How well do first-principles methods describe Y4Ni11In20 (C2/m)?

Volume. Calculations give 18.83 Å³/atom with r²SCAN. Experiment gives 18.91 Å³/atom (diffraction).